Calculated properties

Q: What does r²SCAN give for CsKTi2O12I2 [C2] (+2.4% biaxial strain in the (001) plane)?
A: The volume is 16.9 Å³/atom.

Task: estimate the GGA-PBEsol result for Ca2Pt2Li [Immm] (remark: without LO-TO splitting).
Answer: highest zone-center phonon frequency 443 cm-1

Task: estimate the MS2 result for In2Al3P4Sb [Imm2].
Answer: theoretical band gap 1.36 eV

Q: What does HSE give for IrAlCl6 [C2/m] (on the lattice of CoAlCl6)?
A: The theoretical smallest direct gap is 3.647 eV.

Task: estimate the HSE result for TiSnPtSe6 [P312].
Answer: theoretical band gap 0.86 eV

Q: What does BEEF-vdW give for Pt2Mo-type VNi2?
A: The theoretical band gap is 0.00 eV.

Experimentally, SnSe0.25S0.75 (alloy, orthorhombic, Pnma) has a smallest direct gap of 1.2 eV (film, UV-Vis transmission).
Q: What does HSE give for ordered SnSe0.25S0.75 [P-1]?
A: The theoretical band gap is 0.67 eV.

Q: What does r2SCAN+rVV10 give for an atomically thin sheet of Mo2S2SeTe (remark: doubtful)?
A: The electron affinity is 4.47 eV.

As measured, PdTe (NiAs type, P63/mmc) has a band gap of 0 eV (a metal, no gap).
Task: estimate the r2SCAN-L result for PdTe [Fm-3m].
Answer: theoretical band gap 0.00 eV

Q: What does r²SCAN give for ordered Cd0.5Zn0.5Se [P3m1]?
A: The volume is 25.8 Å³/atom.

Task: estimate the SOGGA11 result for Ag4CuIn3 [P3m1].
Answer: density of states within about 0.2 eV of the Fermi level 0.308 states/eV per atom

Task: estimate the r²SCAN result for IrNiAg3Pt2 [Cm] (on the lattice of IrNiCu2Ag3).
Answer: net magnetic moment 0.25 μB/atom

Q: What does DD-r2SCANH give for C24H12B2N4S4 [P-1] (at 1.5 GPa) (remark: doubtful: the k-mesh, or the interpolation on it, may be too coarse)?
A: The theoretical smallest direct gap is 1.339 eV.

Task: estimate the mBJ result for Cu2SO3 [P21/c] (+1.6% biaxial strain in the (010) plane).
Answer: median energy of the optical transitions 7.473 eV

Q: What does r²SCAN give for TaNi7 [Fm-3m] (-1.5% uniaxial strain along [110]) (remark: doubtful)?
A: The spin polarisation near the Fermi level is -76.71 %, the largest spin moment on one atom is 0.985 μB, the energy relative to the unstrained cell is 2.252 meV/atom and the uniaxial stress, positive in tension is -4.211 GPa.

In experiments on PdGe (Pnma), the Debye temperature is 299 K (orthorhombic MnP-type, ceramic, calorimetric, low-temperature specific heat fit below 6 K).
Q: What does r²SCAN give for MnP-type PdGe?
A: The elastic Debye temperature is 314.0 K.

Q: What does DD-RSH-CAM give for InGa3Al4N8 [P3m1]?
A: The theoretical smallest direct gap is 3.066 eV.

Task: estimate the evGW0@r2SCAN result for Cd3Y2O6 [R3m].
Answer: theoretical smallest direct gap 2.147 eV

Q: What does PET-MAD-S 1.6 (machine-learned potential) give for LaRu2Ga [Cmcm] (remark: doubtful: it relaxed to a cell whose proportions differ from the given one's by over 8%)?
A: The shear modulus (Hill average) is 34.49 GPa, the Young's modulus (Hill average) is 93.93 GPa, the Poisson's ratio (Hill average) is 0.362, the longitudinal speed of sound in a polycrystal is 4.324 km/s, the transverse speed of sound in a polycrystal is 2.012 km/s and the elastic Debye temperature is 248.4 K.

Q: What does LDA give for TaTiNbMo3 [P21/m]?
A: The theoretical band gap is 0.00 eV.

Q: What does HISS give for C6H21BN3P [Cc]?
A: The theoretical smallest direct gap is 6.876 eV.

Task: estimate the r²SCAN result for ZrSnSe4 [Imm2].
Answer: theoretical smallest direct gap 0.954 eV

Task: estimate the optB88-vdW result for InVO4-V (+2% biaxial strain in the (100) plane).
Answer: theoretical band gap 1.58 eV

Task: estimate the optB88-vdW result for Ba2Cd2AsSbF2 [P4mm] (remark: doubtful: it includes the strain energy of another functional's geometry).
Answer: formation energy -2.04 eV/atom

Task: estimate the PBEsol+SOC result for FeNi9Cu2 [P4/mmm] (+2.4% uniaxial strain along [001]).
Answer: net magnetic moment 0.61 μB/atom

Task: estimate the B1WC result for ZnIn2GeN4 [I-42m].
Answer: theoretical smallest direct gap 1.582 eV

In the lab, CaB6 (Pm-3m) shows a formation enthalpy of -28.6 kcal/mol (298 K).
Q: What does PET-OMat-S (machine-learned potential) give for CaB6 [Pm-3m]?
A: The formation energy is -0.40 eV/atom.

Q: What does GGA-PBEsol give for KTaSe2 [P63/mmc]?
A: The formation energy is -0.96 eV/atom.

Q: What does r²SCAN give for anhydrous copper nitroprusside (FeCuC5N6O)?
A: The net magnetic moment is 0.07 μB/atom.

Q: What does PET-OMAD-S (machine-learned potential) give for Rb2SrCdAs2 [P-4m2]?
A: The shear modulus (Hill average) is 12.02 GPa, the Young's modulus (Hill average) is 30.74 GPa, the elastic constant C11 is 42.03 GPa, the elastic constant C12 is 16.28 GPa, the elastic constant C13 is 14.37 GPa and the elastic constant C33 is 35.41 GPa.

Task: estimate the r2SCAN+SOC result for Lu3CAs [Cmcm].
Answer: volume 19.7 Å³/atom

Q: What does rev-vdW-DF2 give for Cu8InSn2 [C2/m]?
A: The density of states within about 0.4 eV of the Fermi level is 0.295 states/eV per atom.